compound & space group & case & functional & remark & result & experiment \\
\hline
TaAl5 & P6322 & - & CHGNet 0.3.0 (machine-learned potential) & - & volume 16.2 Å³ per atom & - \\
MgZnPb2Sb4 & I-4 & - & MACE-MPA-0 (machine-learned potential) & - & shear modulus (Hill average) 8.90 GPa; Young's modulus (Hill average) 24.89 GPa; elastic constant C11 46.72 GPa; elastic constant C12 35.30 GPa; elastic constant C13 37.77 GPa; elastic constant C33 51.77 GPa & - \\
Eu3Al2As4 & C2/c & - & PBE+U & - & largest spin moment on one atom 6.740 μB & - \\
AlB7N8 & Cmm2 & -1.5% [100] uniaxial strain, lateral dimensions fixed & MACE-MPA-0+D3(BJ) (machine-learned potential) & doubtful: it relaxed to a cell whose proportions differ from the given one's by over 8% & energy relative to the unstrained cell 4.381 meV/atom; uniaxial stress, positive in tension -9.200 GPa & - \\
ZrV5CN5 & P3m1 & -1% (0001) biaxial strain & r2SCAN meta-GGA & - & lattice constant a 2.819 Å; lattice constant c 15.74 Å; density 6.558 g/cm³; mean distance to the nearest neighbour 2.057 Å; shortest distance from N to its first shell of neighbours 2.025 Å; longest distance from N to its first shell of neighbours 2.505 Å & - \\
gamma-InSe & - & - & HSE06@PBE & - & theoretical smallest direct gap 0.849 eV & smallest direct gap = 1.35 eV (rhombohedral) \\
GeTiO3 & Pm-3m & - & r2SCAN meta-GGA & - & volume 11.5 Å³ per atom & - \\
YCo3B2 & P6/mmm & - & PET-OMat-S (machine-learned potential) & - & volume 10.9 Å³ per atom & volume = 11.18 Å³/atom (diffraction) \\
hexagonal-diamond Ge & P63/mmc & - & PET-OMAD-S (machine-learned potential) & - & volume 22.8 Å³ per atom & Ge (Fd-3m): volume = 22.63 Å³/atom (298 K, diffraction) \\
CdI2-type FeBr2 & P-3m1 & - & HSEsol & - & net magnetic moment 1.33 μB per atom & saturation moment per atom = 1.416 μB (in a saturating field, 4.2 K, magnetization above the metamagnetic transition at 3.15 T) \\
SiSe2 & P42/mnm & - & DFT-LDA & - & density 5.037 g/cm³; mean distance to the nearest neighbour 2.403 Å; lattice constant a 5.855 Å; lattice constant c 3.578 Å; mean distance from the Se site to its 3 nearest neighbours 2.447 Å & SiSe2 (phase not stated): density = 3.665 g/cm³ \\
Rb2LiNi3F12 & C2/m & - & PBE+U & - & largest spin moment on one atom 1.070 μB & - \\
B1 HfN & - & at 20 GPa & DFT (PBE) & - & lattice constant a 4.445 Å; density 14.55 g/cm³; mean distance to the nearest neighbour 2.223 Å; shortest distance from Hf to its first shell of neighbours 2.223 Å; longest distance from Hf to its first shell of neighbours 2.223 Å; change in volume -6.332 % & HfN (Fm-3m) at ambient pressure: density = 14 g/cm³ (theoretical density); HfN (rock-salt, Fm-3m) at ambient pressure: a = 4.525 Å \\
Al3GaO6 & Cm & +1.5% (010) biaxial strain & PET-OMAD-S (machine-learned potential) & without LO-TO splitting & highest zone-center phonon frequency 762 cm⁻¹ & - \\
InAs2AlN4 & P3m1 & - & r2SCAN meta-GGA & - & theoretical band gap 0.00 eV & - \\
Pb2ZrTiO6 & P4/mmm & - & WC & - & lowest optical phonon at the zone centre (negative if imaginary) -203.6 cm⁻¹ & - \\
PtAu & P-6m2 & - & DFT (PBE) & - & density of states within about 0.2 eV of the Fermi level 0.544 states/eV per atom; mean Fermi velocity 6.730 10⁵ m/s & - \\
C & Fd-3m & - & Tersoff (force field) & - & volume 5.7 Å³ per atom & volume = 5.67 Å³/atom (323 K, diffraction) \\
VCoSi & F-43m & - & DFT (PBEsol) & without LO-TO splitting & highest zone-center phonon frequency 374 cm⁻¹ & - \\
CdSeMoO6 & - & 2D slab, biaxial strain ε_∥ = +1.5% & DFT-LDA & - & ionization potential 8.68 eV & - \\
SnSiO4 & Cmmm & at 2 GPa & MACE-MPA-0+D3(BJ) (machine-learned potential) & - & volume 10.0 Å³ per atom & - \\
H2TeO3 & P1 & - & r2SCAN meta-GGA & - & volume 11.1 Å³ per atom & - \\
Ge2InGaTe5 & P3m1 & +2% (0001) biaxial strain & rev-vdW-DF2 & - & energy relative to the unstrained cell 4.885 meV/atom; mean in-plane stress, positive in tension 1.261 GPa & - \\
Zn4Se3Te & P3m1 & - & DFT (PBEsol) & - & hole mass (harmonic mean over directions) 0.246 m_e & - \\
KNbS3 & R3m & - & DFT-LDA & - & lowest optical phonon at the zone centre (negative if imaginary) 89.42 cm⁻¹ & - \\
Rh & - & - & DFT (PBEsol) & - & lattice constant a 3.780 Å; density 12.66 g/cm³; mean distance to the nearest neighbour 2.673 Å; shortest distance from Rh to its first shell of neighbours 2.673 Å; longest distance from Rh to its first shell of neighbours 2.673 Å & a = 3.8 Å (fcc), density = 12.41 g/cm³ (at STP) \\
In3GaAl2N6 & P3m1 & +1.5% (10-10) biaxial strain & PET-OMat-S (machine-learned potential) & - & energy relative to the unstrained cell 5.326 meV/atom; mean in-plane stress, positive in tension 4.136 GPa & - \\
GaIn3O6 & Cm & +1.6% biaxial strain in the (001) plane & DFT (PBE) & - & volume 13.6 Å³ per atom & - \\
CePd2Si2 & I4/mmm & -1.6% (001) biaxial strain & DFT (PBEsol) & - & volume 16.8 Å³ per atom & - \\
RuMoCN & P63mc & - & r2SCAN meta-GGA & - & lattice constant a 2.890 Å; lattice constant c 11.46 Å; density 8.934 g/cm³; mean distance to the nearest neighbour 2.053 Å & - \\
BaTi3O6 & R32 & - & SevenNet-l3i5 (machine-learned potential) & - & formation energy -2.77 eV per atom & - \\
SnGe & R-3m & - & PET-OMAD-S (machine-learned potential) & - & lowest optical phonon at the zone centre (negative if imaginary) 37.56 cm⁻¹ & - \\